ordered Ge$_{0.5}$SiSn$_{0.5}$C (Cm, no. 8), under uniaxial strain of -1% in the [001] direction | GGA-PBEsol | lattice constant a: 11.41 Å | lattice constant b: 3.452 Å | lattice constant c: 5.013 Å | density: 5.010 g/cm³ | mean distance to the nearest neighbour: 2.016 Å | shortest distance from Si to its first shell of neighbours: 1.887 Å
ErFeGe2O7 (C2/m) | PBE+U | lattice constant a: 10.81 Å | lattice constant b: 8.702 Å | lattice constant c: 6.669 Å | β of the conventional cell: 116.6 °
CuSnAl$_{2}$S$_{5}$ (P3m1, no. 156), pressure: 8 GPa | rev-vdW-DF2 | lattice constant a: 3.487 Å | lattice constant c: 14.18 Å | density: 4.410 g/cm³ | mean distance to the nearest neighbour: 2.403 Å | shortest distance from Al to its first shell of neighbours: 2.298 Å | longest distance from Al to its first shell of neighbours: 2.545 Å
t-tellurium | PBE+D3(BJ) | lattice constant a: 4.297 Å | lattice constant c: 5.956 Å | density: 6.675 g/cm³ | mean distance to the nearest neighbour: 2.938 Å | shortest distance from Te to its first shell of neighbours: 2.938 Å | longest distance from Te to its first shell of neighbours: 2.938 Å; vs observed: a = 4.457, c = 5.927 Å (hexagonal), density = 6.24 g/cm³ (hexagonal-rhombohedral, metallic)
InNbO4 (P2/c) | GGA-PBEsol | lattice constant a: 4.851 Å | lattice constant b: 5.797 Å | lattice constant c: 5.145 Å | density: 6.238 g/cm³ | mean distance to the nearest neighbour: 1.954 Å | β of the conventional cell: 91.01 °; vs observed: a = 4.836, b = 5.771, c = 5.144 Å (powder X-ray diffraction, on the paper's own axes)
NiAs-type MoN (P63/mmc) | GGA-PBEsol | lattice constant a: 2.827 Å | lattice constant c: 5.639 Å | density: 9.356 g/cm³ | mean distance to the nearest neighbour: 2.157 Å; vs observed: MoN (hexagonal): density = 9.18 g/cm³ (theoretical density)
ottemannite ditin trisulfide, biaxial ε$_{∥}$ = +3%, (010) plane | rVV10 | lattice constant a: 9.298 Å | lattice constant b: 3.810 Å | lattice constant c: 14.49 Å | density: 4.318 g/cm³ | mean distance to the nearest neighbour: 2.618 Å | shortest distance from Sn to its first shell of neighbours: 2.573 Å; vs observed: Sn2S3 (Pnma): a = 8.864, b = 3.747, c = 14.02 Å (diffraction, on the paper's own axes); unstrained Sn2S3 (ottemannite, Pnma): density = 4.806 g/cm³ (calculated from X-ray cell)
PbGeCSi (P3m1, no. 156) | rev-vdW-DF2 | lattice constant a: 3.602 Å | lattice constant c: 21.82 Å | density: 6.500 g/cm³ | mean distance to the nearest neighbour: 2.232 Å | shortest distance from Ge to its first shell of neighbours: 2.324 Å | longest distance from Ge to its first shell of neighbours: 2.458 Å
ZnGaAlSe$_{4}$ (I-4, no. 82), pressure: 0.5 GPa | r²SCAN | lattice constant a: 5.545 Å | lattice constant c: 10.90 Å | density: 4.735 g/cm³ | mean distance to the nearest neighbour: 2.410 Å | shortest distance from Al to its first shell of neighbours: 2.399 Å | longest distance from Al to its first shell of neighbours: 2.399 Å
FeCl3 (Pm-3m), at 4 GPa | GGA-PBEsol | lattice constant a: 4.581 Å | density: 2.802 g/cm³ | mean distance to the nearest neighbour: 2.290 Å | shortest distance from Cl to its first shell of neighbours: 2.290 Å | longest distance from Cl to its first shell of neighbours: 2.290 Å | change in volume: -6.498 %; vs observed: FeCl3 (R-3) at ambient pressure: density = 2.898 g/cm³ (298 K)
ordered MoS$_{0.75}$Se$_{0.5}$Te$_{0.75}$ (Pm, no. 6), biaxial ε$_{∥}$ = +1%, (001) plane | PBE+D3(BJ) | lattice constant a: 5.741 Å | lattice constant b: 3.342 Å | lattice constant c: 13.01 Å | density: 6.799 g/cm³ | mean distance to the nearest neighbour: 2.499 Å | shortest distance from S to its first shell of neighbours: 2.389 Å
ordered Cd$_{0.5}$Zn$_{0.5}$Se (P3m1, no. 156), under uniaxial strain of +0.5% in the [0001] direction | GGA-PBEsol | lattice constant a: 4.119 Å | lattice constant c: 6.872 Å | density: 5.521 g/cm³ | mean distance to the nearest neighbour: 2.495 Å | shortest distance from Se to its first shell of neighbours: 2.443 Å | longest distance from Se to its first shell of neighbours: 2.629 Å
Sr2FeOsO6 (Fm-3m), -1.5% biaxial strain in the (111) plane | GGA-PBE | lattice constant a: 7.897 Å | density: 6.981 g/cm³ | mean distance to the nearest neighbour: 2.113 Å | shortest distance from Sr to its first shell of neighbours: 2.765 Å | longest distance from Sr to its first shell of neighbours: 2.826 Å
PbNb2O6 (R3), +1.5% biaxial strain in the (0001) plane | GGA-PBEsol | lattice constant a: 10.63 Å | lattice constant c: 11.48 Å | density: 6.508 g/cm³ | mean distance to the nearest neighbour: 1.975 Å | shortest distance from Pb to its first shell of neighbours: 2.300 Å | longest distance from Pb to its first shell of neighbours: 3.015 Å; vs observed: unstrained PbNb2O6 (phase not stated): density = 6.6 g/cm³ (298 K)
Sr2Zr2P3Cl3 (Amm2), at 2 GPa | GGA-PBE | lattice constant a: 6.075 Å | lattice constant b: 6.196 Å | lattice constant c: 12.54 Å | density: 3.920 g/cm³ | mean distance to the nearest neighbour: 2.643 Å | shortest distance from P to its first shell of neighbours: 2.252 Å
manganese monoselenide (MnSe) (F-43m, no. 216), FM spin arrangement | DFT-LDA | lattice constant a: 5.611 Å | density: 5.035 g/cm³ | mean distance to the nearest neighbour: 2.430 Å; vs observed: MnSe (cubic, Fm-3m): density = 5.45 g/cm³ (298 K); MnSe (β, zinc blende, F-43m): a = 5.88 Å
CaCoSb (Pmc2$_{1}$, no. 26) | GGA-PBE | lattice constant a: 4.495 Å | lattice constant b: 7.440 Å | lattice constant c: 7.418 Å
Na5Sb5P6H2 (Cm) | GGA-PBE | lattice constant a: 9.888 Å | lattice constant b: 12.84 Å | lattice constant c: 6.914 Å | density: 3.533 g/cm³ | mean distance to the nearest neighbour: 2.475 Å | β of the conventional cell: 102.5 °
body-centered cubic vanadium metal | GGA-PBEsol | lattice constant a: 2.959 Å | density: 6.532 g/cm³ | mean distance to the nearest neighbour: 2.562 Å | shortest distance from V to its first shell of neighbours: 2.562 Å | longest distance from V to its first shell of neighbours: 2.562 Å; vs observed: a = 3.024 Å (diffraction), density = 6 g/cm³ (298 K)
cubic zirconium oxide sulfide | GGA-PBEsol | lattice constant a: 5.680 Å | density: 5.049 g/cm³ | mean distance to the nearest neighbour: 2.242 Å | shortest distance from O to its first shell of neighbours: 2.073 Å | longest distance from O to its first shell of neighbours: 2.073 Å; vs observed: a = 5.696 Å (diffraction), density = 4.87 g/cm³ (cubic)
multilayer Ti$_{3}$C$_{2}$ MXene, pressure: 2 GPa | GGA-PBEsol | lattice constant a: 3.030 Å | lattice constant c: 14.90 Å | density: 4.701 g/cm³ | mean distance to the nearest neighbour: 2.070 Å | shortest distance from C to its first shell of neighbours: 2.046 Å | longest distance from C to its first shell of neighbours: 2.167 Å
Eu$_{3}$Pd$_{4}$Ge$_{2}$Si$_{2}$ (Immm, no. 71) | PBE+U | lattice constant a: 4.303 Å | lattice constant b: 4.438 Å | lattice constant c: 24.80 Å
Nb$_{3}$MoSe$_{8}$ (Pmm2, no. 25), biaxial ε$_{∥}$ = -3%, (010) plane | rev-vdW-DF2 | lattice constant a: 3.314 Å | lattice constant b: 13.03 Å | lattice constant c: 5.745 Å | density: 6.736 g/cm³ | mean distance to the nearest neighbour: 2.567 Å | shortest distance from Mo to its first shell of neighbours: 2.544 Å
indium monobromide (InBr) (Cmcm, no. 63), pressure: 1.5 GPa | r²SCAN | lattice constant a: 4.482 Å | lattice constant b: 12.08 Å | lattice constant c: 4.479 Å | density: 5.332 g/cm³ | mean distance to the nearest neighbour: 2.973 Å | shortest distance from Br to its first shell of neighbours: 2.973 Å; vs observed: InBr (Cmcm): a = 4.46, b = 12.39, c = 4.73 Å (diffraction, on the paper's own axes); InBr (orthorhombic, Cmcm) at ambient pressure: density = 4.96 g/cm³ (298 K)